AgTe3 (Im-3m) by r2SCAN+rVV10, from the Fermi surface => ⟨ωp⟩ 6.74 eV
InAlS2 (P3m1) by r2SCAN meta-GGA => calculated Kane energy at the minimum direct band gap 1.51 eV
Rh₄Ru (R3̄m, no. 166) by optB86b-vdW => crystallographic density Dx 12.39 g/cc, energy relative to the most stable decomposition products 13 meV per atom, electronic density of states at the Fermi level N(EF) 1.22 per eV per atom
Rh₄Mg₉Sc₁₁ (Cmmm, no. 65) by r2SCAN meta-GGA => intermediate-to-maximum principal plasma frequency ratio 0.80, α_sol (flat surface) 40 %, T_vis (daylight, 200 nm thick film) 0.00 %, Q_LSP (−ε′/ε″) at 555 nm 0.23, R at 555 nm 53 %, difference in %R between polarizations (λ = 555 nm) 3 points
CaTi2SnO6 (Amm2) by HSE06 hybrid DFT => calculated direct gap Eg^dir 2.99 eV, crystallographic density Dx 4.51 g/cc, energy relative to the most stable decomposition products 44 meV per atom
ZrScN₂ (R3̄m, no. 166), spin-orbit: if heavy by linear response in r2SCAN => electron-phonon interaction constant λ 0.54
Pr2SiO4(CN2) (P-1) by r2SCANh => formation energy from the elements -2.6 eV per atom
Zn₂K₃F₇ (I4/mmm, no. 139) by r2SCAN meta-GGA => phononic thermal conductivity κph parallel to the crystallographic a axis at 300 K from the BTE at the r2SCAN level 2.37 W m⁻¹ K⁻¹, component of the lattice thermal conductivity tensor along b at 300 K (DFT-r2SCAN, BTE) 2.37 W m⁻¹ K⁻¹, c-axis phonon thermal conductivity κph at T = 300 K (Boltzmann transport equation, r²SCAN meta-GGA) 1.40 W m⁻¹ K⁻¹, r2SCAN BTE mean free path Λ50 at 50% thermal conductivity accumulation at 300 K 6.3 nm, isotropic average of the lattice thermal conductivity tensor at 300 K without isotopic disorder (phonon Boltzmann equation, r2SCAN meta-GGA) 2.05 W m⁻¹ K⁻¹, four-phonon scattering rate of heat-carrying phonons normalized to their total rate at 300 K (Boltzmann equation, r2SCAN functional) 20.4 %
Al₂MgSiN₄ (Pmn2₁, no. 31) by r2SCAN with the gap of HSE06, with independent particles => maximum refractive index over all polarization directions at a wavelength of 1550 nm 2.00
CaMoO3 (Pnma) by r2SCAN+U+rVV10 => energy relative to the most stable decomposition products -22 meV per atom
Cs2BeO2 (P21/c) by an independent-particle absorption spectrum (r2SCAN+rVV10, shifted to HSE06's gap) => calculated offset of the absorption edge above Eg 0.53 eV, Δn(589 nm) 0.057, n(589 nm) 1.79
gamma-CoV2O6 (P-1) by r2SCAN+U => K0 100 GPa
Au4InSb3 (Cmmm) by r2SCAN+rVV10 => magnetic moment per atom 0.0 μB/atom
Fe₅Si₂B (I4/mcm, no. 140) by r2SCAN, with independent particles => imaginary refractive index k of the film at 248 nm 1.83, n (film, λ = 248 nm) 2.32
CdSm₂Sb₄ (P4̄m2, no. 115), (113) facet by r2SCAN meta-GGA => E_surf 0.7 J m⁻²
potassium tetratitanate (C2/m, no. 12) by r2SCAN meta-GGA => calculated energy gap 3.6 eV; vs experiment: band gap 3.54 eV (optical absorption edge)
CaSr₂O₃ (Fddd, no. 70), (103) facet by r2SCAN meta-GGA => E_surf 0.7 J m⁻²
La3RuIn (P63/mmc) by r2SCAN meta-GGA => volume per atom 30 Å³ per atom
Au₂BaGeSe₄ (C222₁, no. 20) by r2SCAN+rVV10 => calculated energy gap 0.9 eV
ZnCu₂GeTe₂S₂ (Fmm2, no. 42) by HSE06 hybrid DFT => calculated direct gap Eg^dir 0.46 eV, calculated SOC-corrected band gap 0.41 eV
Tm₄BS₃ (R3̄m, no. 166) by DFT (PBEsol) (remark: 4f moments left out; the magnetic order is undecided) => max. atomic moment 0.20 μ_B, μ_0M_s 0.03 T, absolute DOS spin polarization at EF 10 %, lowest energy among non-FM spin configurations, referenced to FM 3 meV per magnetic atom
AlLiGeTe₄ (I4̄, no. 82) by r2SCAN meta-GGA => magnetic moment per atom 0.0 μB/atom
zinc-blende CdTe (F-43m), temperature: 300 by HSE06 hybrid DFT => HSE06 lattice thermal conductivity κ_lat in the c direction at 300 K from the phonon Boltzmann equation 6.81 W m⁻¹ K⁻¹, ΔκL/κL from natural to isotopically pure composition (HSE06, 300 K) 1.86 %; vs experiment: thermal conductivity 0.06 W/(cm K), or 6 W/(m K) (298 K, approximate value)
MoYN₂ (P1̄, no. 2) by r2SCAN meta-GGA => formation energy from the elements -1.2 eV per atom
RuGd₂LiO₆ (P2₁/c, no. 14), (113̄) facet by r2SCAN meta-GGA => E_surf 1.2 J m⁻²
C14 TaCo2 (P63/mmc) by r2SCAN meta-GGA => calculated energy gap 0.0 eV
TiGeO₄ (Cmmm, no. 65), temperature: 300 by Boltzmann equation in the hybrid HSE06 => average lattice thermal conductivity at 300 K from the Boltzmann transport equation (HSE06) 19.05 W m⁻¹ K⁻¹, κL along the lowest-κ direction at 300 K (HSE06, BTE) 14.15 W m⁻¹ K⁻¹, κph anisotropy ratio (max/min, 300 K, HSE06-BTE) 1.90, phonon ⟨Γ/ω⟩ at 300 K (HSE06, BTE) 2.41 %, HSE06 BTE fraction of phonon thermal conductivity arising from intermode tunneling at 300 K 2.57 %
vanadium fluorophosphate (C2/c, no. 15) by r2SCAN+U => volume per atom 12 Å³ per atom
GaSiO₃ (C2/c, no. 15), temperature: 300 by r2SCAN meta-GGA => c-axis phonon thermal conductivity κph at T = 300 K (Boltzmann transport equation, r²SCAN meta-GGA) 14.05 W m⁻¹ K⁻¹, κL(isotopically pure)/κL(natural) − 1 (r2SCAN, 300 K) 0.43 %
aluminum antimonate (Cmmm, no. 65) by r2SCAN meta-GGA => crystallographic density Dx 5.77 g/cc, energy relative to the most stable decomposition products 8 meV per atom, cohesive energy 5.22 eV per atom
V₄RbO₁₀ (C2/m, no. 12) by r2SCAN meta-GGA => volume per atom 14 Å³ per atom
Ni₄CoH (R3̄m, no. 166) by r2SCAN meta-GGA => K0 220 GPa